Computed values

Task: estimate the LDA result for Mg2CdZnO4 in C2/m, #12 ((100) plane strained biaxially by -1%) (remark: doubtful: it includes the strain energy of another functional's geometry).
Answer: energy relative to the unstrained cell -1.151 meV/atom

Q: What does HSE06@PBE give for sodium carbonate in C2/m, #12 (biaxially strained by +3.6% in the (100) plane, cell otherwise fixed)?
A: The calculated smallest direct gap is 5.382 eV.

Q: What does HSEsol give for an ultrathin sheet of gallium selenide (uniaxial strain εxx = +0.8%, x ∥ shortest lattice vector)?
A: The calculated smallest direct gap is 3.021 eV.

Task: estimate the PET-MAD-S 1.6 (machine-learned potential) result for Ta2O5 in Cmmm.
Answer: volume 13.8 Å³ per atom
Experimentally, Ta2O5 (Pmmm) has a volume of 12.73 Å³/atom (diffraction).

Task: estimate the r2SCAN result for MgCdZnO3 in P3m1, #156 ((11-20) plane strained biaxially by -2%).
Answer: mean electron mass 0.24 electron masses

Task: estimate the rVV10 result for GeBi2Sb2Se7 in P3m1 (-0.5% biaxial strain in the (0001) plane).
Answer: lattice constant a 4.139 Å, lattice constant c 22.66 Å, density 6.358 g/cm³, mean distance to the nearest neighbour 2.890 Å, shortest distance from Sb to its first shell of neighbours 2.850 Å and longest distance from Sb to its first shell of neighbours 3.070 Å

Q: What does LDA give for magnesium niobate in P4_2/mnm, #136?
A: The calculated band gap is 2.02 eV.
When MgNb2O6 (Pbcn) is measured, the optical gap is 4.2 eV (single crystal, 15 K, optical absorption edge).

Q: What does PBE give for GeSiO4 in Cmmm, #65?
A: The mean electronic relative permittivity is 3.860.

Q: What does PBEsol give for Ta3VC4 in Pm-3m, #221 (using the Hf3VC4 cell parameters) (remark: doubtful)?
A: The net moment is 0.03 μB per atom.

Q: What does BLYP give for CoPt2NiAl4 in Amm2, #38 (biaxially strained by +4.5% in the (001) plane, cell otherwise fixed)?
A: The density of states within about 0.2 eV of the Fermi level is 0.536 states/eV per atom.

Q: What does HSE06 give for HfTiCl8 in P2, #3?
A: The calculated band gap is 3.65 eV.

Task: estimate the rigid-ion Morse (force field) result for ZrSn2SiO8 in P3m1, #156.
Answer: lowest optical phonon at the zone centre (negative if imaginary) -136.4 cm⁻¹